DFT results

Bi2O10Se3 [C2/c], -2.4% (001) biaxial strain; GGA-PBE; lattice constant a: 15.78 Å; lattice constant b: 7.692 Å; lattice constant c: 8.171 Å; density: 5.868 g/cm³; mean distance to the nearest neighbour: 1.789 Å; shortest distance from Bi to its first shell of neighbours: 2.254 Å; vs observed: Bi2O10Se3 (C2/c): b = 7.438 Å (single crystal, 173 K, single-crystal X-ray diffraction, on the paper's own axes)
MnMo [R-3m]; GGA-PBE (remark: not the ground state); lattice constant a: 2.774 Å; lattice constant c: 12.64 Å; density: 8.920 g/cm³; mean distance to the nearest neighbour: 2.647 Å
S6SnSr2V [P-3m1]; GGA-PBEsol; lattice constant a: 6.558 Å; lattice constant c: 5.923 Å; density: 4.044 g/cm³; mean distance to the nearest neighbour: 2.587 Å; shortest distance from Sr to its first shell of neighbours: 3.263 Å; longest distance from Sr to its first shell of neighbours: 3.281 Å
rock-salt SnTe [Fm-3m]; GGA-PBE; lattice constant a: 6.391 Å; density: 6.267 g/cm³; mean distance to the nearest neighbour: 3.196 Å; vs observed: a = 6.32 Å (rock salt), density = 6.48 g/cm³
niobium oxide arsenate [P4/nmm], +2% [110] uniaxial strain; GGA-PBE; lattice constant a: 6.808 Å; lattice constant c: 4.117 Å; density: 4.314 g/cm³; mean distance to the nearest neighbour: 1.727 Å; shortest distance from O to its first shell of neighbours: 1.706 Å; longest distance from O to its first shell of neighbours: 1.779 Å
divanadium pentasulfide [Pbam], at p = 10 GPa; GGA-PBEsol; lattice constant a: 7.116 Å; lattice constant b: 8.408 Å; lattice constant c: 3.793 Å; density: 3.837 g/cm³; mean distance to the nearest neighbour: 2.187 Å; mean distance from the S site to its first shell of neighbours: 2.197 Å; vs observed: V2S5 (phase not stated) at ambient pressure: density = 3 g/cm³ (specific gravity)
ordered In0.5Ga0.5Se [I222]; r²SCAN; lattice constant a: 6.558 Å; lattice constant b: 7.941 Å; lattice constant c: 8.022 Å; density: 5.445 g/cm³; mean distance to the nearest neighbour: 2.670 Å; shortest distance from Ga to its first shell of neighbours: 2.438 Å
β-lithium aluminide [Fd-3m]; r²SCAN; lattice constant a: 6.329 Å; density: 1.778 g/cm³; mean distance to the nearest neighbour: 2.740 Å; shortest distance from Al to its first shell of neighbours: 2.740 Å; longest distance from Al to its first shell of neighbours: 2.740 Å; vs observed: a = 6.37 Å (δ, cubic), density = 1.725 g/cm³ (δ, cubic)
HfSe3TeZr, 2D form; GGA-PBEsol; lattice constant a: 3.762 Å; lattice constant b: 6.517 Å; mean distance to the nearest neighbour: 2.687 Å; height between the outermost atoms: 3.415 Å; shortest distance from Hf to its first shell of neighbours: 2.632 Å; longest distance from Hf to its first shell of neighbours: 2.885 Å
AlCdCuO3 [P3m1], at p = 8 GPa; r²SCAN; lattice constant a: 2.907 Å; lattice constant c: 8.283 Å; density: 6.875 g/cm³; mean distance to the nearest neighbour: 2.028 Å; mean distance from the Al site to its 6 nearest neighbours: 1.933 Å
Au3Co3Sn2 [R-3m]; r²SCAN; lattice constant a: 4.209 Å; lattice constant c: 26.40 Å; density: 12.36 g/cm³; mean distance to the nearest neighbour: 2.623 Å
TiWO5 [Amm2], +0.8% uniaxial strain along [010]; LDA; lattice constant a: 3.741 Å; lattice constant b: 3.810 Å; lattice constant c: 12.50 Å; density: 5.809 g/cm³; mean distance to the nearest neighbour: 1.878 Å; shortest distance from W to its first shell of neighbours: 1.813 Å
PbSe2Te2Zn3 [Cm], +1.2% (010) biaxial strain; GGA-PBEsol; lattice constant a: 15.67 Å; lattice constant b: 4.132 Å; lattice constant c: 7.320 Å; density: 6.041 g/cm³; mean distance to the nearest neighbour: 2.564 Å; shortest distance from Se to its first shell of neighbours: 2.443 Å
CdMnTi2O6 [R3]; GGA-PBE; lattice constant a: 5.225 Å; lattice constant c: 14.62 Å; density: 5.176 g/cm³; mean distance to the nearest neighbour: 1.946 Å; shortest distance from Ti to its first shell of neighbours: 1.884 Å; longest distance from Ti to its first shell of neighbours: 2.126 Å
AlAs2Ga2P [Imm2]; GGA-PBEsol; lattice constant a: 3.962 Å; lattice constant b: 3.962 Å; lattice constant c: 16.74 Å; density: 4.388 g/cm³; mean distance to the nearest neighbour: 2.413 Å
Sn2AsI [Pmc21], -2.4% uniaxial strain along [001]; rev-vdW-DF2; lattice constant a: 4.233 Å; lattice constant b: 4.989 Å; lattice constant c: 11.84 Å; density: 5.836 g/cm³; mean distance to the nearest neighbour: 2.824 Å; shortest distance from As to its first shell of neighbours: 2.651 Å
AgMnO4Zr [Imma]; PBE+U; lattice constant a: 5.997 Å; lattice constant b: 6.519 Å; lattice constant c: 9.664 Å
N7Ti6Zr [C2/m], -0.75% (001) biaxial strain; GGA-PBEsol; lattice constant a: 9.914 Å; lattice constant b: 2.994 Å; lattice constant c: 9.087 Å; density: 5.895 g/cm³; mean distance to the nearest neighbour: 2.085 Å; shortest distance from Zr to its first shell of neighbours: 2.192 Å
AsCu3P [Pmm2]; GGA-PBEsol; lattice constant a: 3.749 Å; lattice constant b: 3.875 Å; lattice constant c: 5.468 Å; density: 6.200 g/cm³; mean distance to the nearest neighbour: 2.305 Å
HoFe3Tl2 [P6/mmm]; GGA-PBE; lattice constant a: 9.361 Å; lattice constant c: 4.462 Å
Sb2Te3 [R-3m], -1.5% biaxial strain in the (0001) plane; PBE+D3(BJ); lattice constant a: 4.208 Å; lattice constant c: 30.36 Å; density: 6.702 g/cm³; mean distance to the nearest neighbour: 3.021 Å; shortest distance from Sb to its first shell of neighbours: 2.992 Å; longest distance from Sb to its first shell of neighbours: 3.138 Å; vs observed: unstrained Sb2Te3 (rhombohedral, R-3m): density = 6.5 g/cm³; unstrained Sb2Te3 (trigonal, quintuple-layer structure, R-3m): a = 4.264, c = 30.458 Å
Cu2CoAl [P-3m1], -0.75% uniaxial strain along [0001]; GGA-PBE; lattice constant a: 2.635 Å; lattice constant c: 8.309 Å; density: 7.081 g/cm³; mean distance to the nearest neighbour: 2.565 Å; shortest distance from Co to its first shell of neighbours: 2.555 Å; longest distance from Co to its first shell of neighbours: 2.635 Å
ordered Ge0.25Si0.75O2 [C2], at p = 4 GPa; GGA-PBEsol; lattice constant a: 6.735 Å; lattice constant b: 6.714 Å; lattice constant c: 6.515 Å; density: 3.212 g/cm³; mean distance to the nearest neighbour: 1.632 Å; shortest distance from Si to its first shell of neighbours: 1.617 Å
alpha-quartz SiO2 [P3121], +1% biaxial strain in the (0001) plane; GGA-PBE; lattice constant a: 5.080 Å; lattice constant c: 5.506 Å; density: 2.433 g/cm³; mean distance to the nearest neighbour: 1.626 Å; shortest distance from O to its first shell of neighbours: 1.626 Å; longest distance from O to its first shell of neighbours: 1.628 Å; vs observed: unstrained SiO2 (α-quartz, P3121): a = 4.9, c = 5.397 Å (single crystal); unstrained SiO2 (β-quartz (low-temperature, trigonal), P3121): density = 2.65 g/cm³ (298 K)